Calculated properties

Compound & Symmetry & System & measured & Method & Remark & Result \\
\hline
InB$_2$N$_3$ & P$\bar{6}$m2 & - & - & rev-vdW-DF2 & - & D$_{calc}$ 3.881 g/cm3; mean nearest-neighbor separation 1.770 angstrom; lattice parameter along the a axis 3.067 angstrom; c lattice constant 18.75 angstrom; mean distance between the indium site and the 3 closest atoms 1.770 angstrom \\
InAl2As2Sb & Imm2 & +0.8% uniaxial strain along [010] & - & LAK & - & calculated lowest direct bandgap 1.151 eV \\
NbV$_3$O$_8$ & Pmmm & - & - & PBEsol & - & largest O–ligand distance in the first coordination shell 1.978 angstrom \\
Cu$_2$Co$_3$Ni$_3$ & P$\bar{4}$m2 & - & - & PBEsol & - & D$_{calc}$ 9.372 g/cm3; mean nearest-neighbor separation 2.460 angstrom; lattice parameter along the a axis 3.491 angstrom; c lattice constant 6.977 angstrom; mean distance between the copper site and the 12 closest atoms 2.468 angstrom \\
ordered Si$_{0.5}$Ge$_{0.5}$ & P6$_3$/mmc & - & Si0.5Ge0.5 (diamond-type random alloy, Fd-3m): highest zone-centre phonon 490 cm⁻¹ (film, 300 K, Raman scattering) & LDA & without LO-TO splitting & highest phonon wavenumber at q = 0 (without LO–TO splitting) 265 1/cm \\
Y2PtZn & P4/mmm & - & - & SevenNet-l3i5 (machine-learned potential) & without LO-TO splitting & highest phonon wavenumber at q = 0 (without LO–TO splitting) 175 1/cm \\
Pb$_2$TiSnO$_6$ & P4/mmm & - & - & PBEsol & - & cell volume per atom 12.8 Å^3/atom \\
ordered MgS$_{0.8}$Se$_{0.2}$ & Cm & - & - & PET-OMat-S (machine-learned potential) & - & enthalpy of formation -1.38 eV per atom \\
TiCo$_2$Al & P4/mmm & - & - & PBE & - & cell volume per atom 12.5 Å^3/atom \\
CrBr$_3$ & - & 2D sheet, +1.5% in-plane biaxial strain & - & PBEsol & - & largest local spin magnetic moment μ$_{spin}$ 2.861 μB \\
CsCl-type FeSi & - & - & FeSi (P213): formation enthalpy -76.9 kJ/mol (298 K) & LDA & doubtful: it includes the strain energy of another functional's geometry & enthalpy of formation -0.52 eV per atom \\
Cs2PbO3 & Cmc21 & at 4 GPa & - & HSE06@PBE & - & calculated lowest direct bandgap 3.252 eV \\
GaB$_2$PAs$_2$ & P3m1 & - & - & PBEsol & - & density of states N(E) averaged over approximately E$_F$ ± 0.2 eV 0.143 states/eV per atom; Voigt–Reuss–Hill shear modulus 64.52 GPa; Hill Young's modulus E$_H$ 161.5 GPa; elastic constant C$_{11}$ 183.5 GPa; elastic constant C$_{12}$ 52.20 GPa; elastic constant C$_{13}$ 64.51 GPa \\
CsTlCl3 & Fm-3m & +2% uniaxial strain along [111] & - & r2SCAN & - & calculated lowest direct bandgap 1.813 eV \\
MoReS$_2$Se$_2$ & P$\bar{6}$m2 & - & - & PBE+D3(BJ) & - & lattice parameter along the a axis 3.155 angstrom; c lattice constant 12.53 angstrom; D$_{calc}$ 7.751 g/cm3; mean nearest-neighbor separation 2.469 angstrom; shortest center-to-vertex distance in the Mo coordination polyhedron 2.403 angstrom; largest Mo–ligand distance in the first coordination shell 2.403 angstrom \\
MnFeTe$_2$ & - & 2D sheet, uniaxial strain of +1% in the sheet plane, transverse to the shortest primitive vector & - & PBEsol & - & mean nearest-neighbor separation 2.544 angstrom; out-of-plane distance between the outermost atoms 3.623 angstrom; shortest center-to-vertex distance in the Fe coordination polyhedron 2.540 angstrom; largest Fe–ligand distance in the first coordination shell 2.555 angstrom; resulting in-plane strain in the transverse direction -1.010 % \\